Calculated properties

ordered Si$_{0.5}$Ge$_{0.5}$ (No. 164), (11-20) surface plane, hydrogen-terminated film, 9.9 Å thick
functional: GGA-PBE
theoretical band gap: 1.12 eV
observed: Si0.5Ge0.5 (alloy, amorphous): optical gap 1.43 eV (film, hydrogenated a-Si,Ge:H, about 50 at.% Ge, magnetron sputtered, Tauc plot)

HfC (P63mc), (11-20) surface, 9.5 Å film
functional: GGA-PBEsol
theoretical band gap: 0.00 eV

Ti$_{6}$C$_{5}$N (No. 12), (010) surface plane, 9.0-Å-thick slab
functional: DFT-LDA
theoretical band gap: 0.00 eV

CuPt-ordered In$_{0.5}$Ga$_{0.5}$P, (11-20) surface plane, 4.1-Å-thick slab
functional: DFT-LDA
theoretical band gap: 1.81 eV
observed: bulk In0.5Ga0.5P (CuPt-ordered, R3m): band gap 1.8 eV (298 K, spontaneously ordered sample, approximate value)

Ge$_{5}$SSe$_{2}$Te$_{2}$ (No. 8), (010) surface plane, 8.0-Å-thick slab
functional: GGA-PBEsol
theoretical band gap: 0.66 eV

Ti$_{4}$CN$_{3}$ (No. 123), (110) surface plane, 8.5-Å-thick slab
functional: GGA-PBE
theoretical band gap: 0.00 eV

GaVGe$_{2}$ (No. 156), (11-20) surface plane, 8.2-Å-thick slab
functional: GGA-PBE
theoretical band gap: 0.00 eV

CuAu-ordered AlGaN2 (P-4m2)
functional: GGA-PBE
theoretical band gap: 2.85 eV

PtCu$_{2}$ (No. 139), (100) surface plane, 5.5-Å-thick slab
functional: r²SCAN
theoretical band gap: 0.00 eV

B1 CdSe, (001) surface plane, 17.2-Å-thick slab
functional: PW91
theoretical band gap: 0.00 eV
observed: bulk CdSe (hexagonal, P63mc): band gap 1.74 eV

ScLaBiFeO6 (R3)
functional: GGA-PBEsol
remark: not the ground state
theoretical band gap: 0.80 eV

ZrSnS$_{4}$ (No. 12)
functional: LAK
theoretical band gap: 0.41 eV

rhombohedral BaTiO3 (R3m)
functional: GGA-PBEsol
theoretical band gap: 2.52 eV
observed: BaTiO3 (tetragonal, P4mm): band gap 3.2 eV

PdNiSi$_{2}$ (No. 11), (001) surface plane, 11.7-Å-thick slab
functional: r²SCAN
theoretical band gap: 0.00 eV

Al$_{6}$SbP$_{2}$As$_{3}$ (No. 157)
functional: HSE06@PBE
theoretical band gap: 2.30 eV

NaMgF3 (Pm-3m)
functional: HSE
theoretical band gap: 8.12 eV

Sr$_{2}$Cl$_{2}$BrI (No. 160), (11-20) surface plane, 7.2-Å-thick slab
functional: HSE06@PBE
theoretical band gap: 4.65 eV

Sb2SeTe2 (Cm), sheet, 2 layers
functional: DFT-LDA
theoretical band gap: 0.38 eV
observed: bulk Sb2SeTe2 (R-3m): band gap 0.34 eV (296 K, optical transmission)

Sn$_{2}$Pb$_{3}$Si$_{3}$ (No. 156), (11-20) surface plane, 4.4-Å-thick slab
functional: GGA-PBE
theoretical band gap: 0.00 eV

Sn$_{4}$Ge$_{4}$Te$_{9}$S$_{3}$ (No. 1)
functional: rVV10
theoretical band gap: 0.28 eV

Bi2PCl2I (Pmn21), sheet, 1 layer
functional: PBE+D3(BJ)
theoretical band gap: 1.22 eV

CaBiS$_{2}$F, 2D sheet
functional: HSE06@PBE
theoretical band gap: 1.39 eV

ReHf2S3Se3, freestanding sheet
functional: GGA-PBEsol
theoretical band gap: 0.00 eV

bismite (Bi$_{2}$O$_{3}$)
functional: HSE06@PBE
theoretical band gap: 3.14 eV
observed: band gap 2.8 eV (approximate)